Calculated properties

Calculations on Cd2SiS4 (space group I-42m) (+3% uniaxial strain along [100]) with r2SCAN yield a volume of 25.0 Å³/atom. Experimentally, unstrained Zn2SiO4 (R-3) has a volume of 12.42 Å³/atom (diffraction). With PET-OMat-S (machine-learned potential), we obtain for Zn2SiO4-III (biaxially strained by +1% in the (010) plane) a volume of 13.1 Å³/atom. Calculations on BaNiSn3 (space group I4mm) (biaxially strained by -1% in the (001) plane) with HSE06 yield a volume of 25.1 Å³/atom. Calculations on WV3N4 (space group P3m1) with MS0 yield a volume of 10.9 Å³/atom. Calculations on W5Mo4 (space group C2/m) with EAM (force field) yield a volume of 15.9 Å³/atom. In the lab, unstrained BN (F-43m) shows a volume of 5.91 Å³/atom (diffraction). Calculations on r-BN (-1% uniaxial deformation along [11-20]) with r2SCAN+rVV10 yield a volume of 8.7 Å³/atom. Calculations on SrCo2Sn2 (space group I4/mmm) with SevenNet-l3i5 (machine-learned potential) yield a volume of 21.9 Å³/atom. With PBEsol, we obtain for Y3AlN (space group Pm-3m) (biaxially strained by +0.8% in the (111) plane) a volume of 21.3 Å³/atom. Experimentally, VNi2Ga (Fm-3m) has a volume of 12.23 Å³/atom (diffraction). With r2SCAN, we obtain for Heusler VNi2Ga a volume of 11.8 Å³/atom. Calculations on YSc3In2N6 (space group P3m1) (biaxially strained by +3% in the (10-10) plane) with PET-OMat-S (machine-learned potential) yield a volume of 13.1 Å³/atom. Calculations on Al2NP (space group R3m) with r2SCAN+rVV10 yield a volume of 14.9 Å³/atom. In experiments on Ni2Si (P63/mmc), the volume is 10.22 Å³/atom (diffraction). With PET-OMat-S (machine-learned potential), we obtain for Ni2Si (space group P-62m) a volume of 11.0 Å³/atom.